- Cd<sub>2</sub>SSe (Amm2, #38): rev-vdW-DF2 volume per atom 23.5 Å³/atom
- alpha-Zr (P63/mmc): DFT-LDA volume per atom 21.9 Å³/atom [observed: volume = 23.28 Å³/atom (diffraction)]
- Ru<sub>3</sub>PbO<sub>8</sub> (C2/m, #12), under uniaxial strain of -2% in the [001] direction: MACE-MPA-0 (machine-learned potential) volume per atom 11.9 Å³/atom
- MoAs (P63/mmc): PET-MAD-S 1.6 (machine-learned potential) volume per atom 16.2 Å³/atom
- TaSbV<sub>2</sub>O<sub>10</sub> (P4, #75): PET-OMat-S+D3(BJ) (machine-learned potential) volume per atom 13.0 Å³/atom
- rhombohedral BaTiO3 (R3m): RPBE volume per atom 14.1 Å³/atom [observed: volume = 12.84 Å³/atom (diffraction)]
- PbCdSSe (R3m, #160), (0001) biaxial strain, ε = -0.8%: DFT (PBEsol) volume per atom 23.6 Å³/atom
- Heusler SnMnNi<sub>2</sub>, (111) biaxial strain, ε = -1.6%: DFT-LDA volume per atom 12.6 Å³/atom [observed: unstrained SnMnNi2 (Fm-3m): volume = 13.91 Å³/atom (diffraction)]
- Sr2ZrTiO6 (Fm-3m): DFT (PBE) volume per atom 13.3 Å³/atom
- Li<sub>4</sub>SrCTe (R3m, #160), at a pressure of 9 GPa: DFT (PBE) volume per atom 15.0 Å³/atom
- V<sub>2</sub>Ti<sub>3</sub>Si<sub>3</sub> (P6<sub>3</sub>/mcm, #193), (10-10) biaxial strain, ε = -3%: r2SCAN meta-GGA volume per atom 13.7 Å³/atom
- Sn<sub>2</sub>W<sub>2</sub>S<sub>3</sub>Se<sub>5</sub> (P3m1, #156), at a pressure of 8 GPa: PBE+D3(BJ) volume per atom 18.8 Å³/atom
- SnSi7 (P3m1): PET-MAD-S 1.6 (machine-learned potential) volume per atom 21.8 Å³/atom
- L12 AgPt<sub>3</sub>: DFT (PBEsol) volume per atom 15.3 Å³/atom [observed: volume = 14.83 Å³/atom (diffraction)]
- TaPV2O10 (P4): DFT (PBEsol) volume per atom 11.8 Å³/atom
- MoW<sub>3</sub>S<sub>7</sub>Se (P3m1, #156): GFN1-xTB (tight binding) volume per atom 17.3 Å³/atom
- Cs<sub>6</sub>OBr<sub>4</sub> (R-3c, #167): DFT-LDA volume per atom 38.2 Å³/atom
- InMn<sub>2</sub>CuTe<sub>4</sub> (I-42m, #121): DFT (PBE) volume per atom 30.7 Å³/atom
- Ti<sub>3</sub>SiSe<sub>8</sub> (C2/m, #12), (100) biaxial strain, ε = -0.8%: GFN1-xTB (tight binding) volume per atom 18.7 Å³/atom
- Si (C2/m, #12), at a pressure of 10 GPa: DFT (PBE) volume per atom 14.5 Å³/atom [observed: Si (Fd-3m) at ambient pressure: volume = 20.02 Å³/atom (298 K, diffraction)]
- MnP-type FeAs (Pnma), +1.5% biaxial strain in the (001) plane: DFT (PBEsol) volume per atom 13.1 Å³/atom [observed: unstrained FeAs (Pnma): volume = 13.82 Å³/atom (diffraction)]
- Pb2SiGe3 (P3m1), +1% biaxial strain in the (0001) plane: DFT (PBE) volume per atom 29.7 Å³/atom
- B2 AuZn (Pm-3m): rSCAN volume per atom 15.7 Å³/atom [observed: volume = 15.58 Å³/atom (diffraction)]
- TaNbN2 (Pmm2): PET-OMat-S (machine-learned potential) volume per atom 11.0 Å³/atom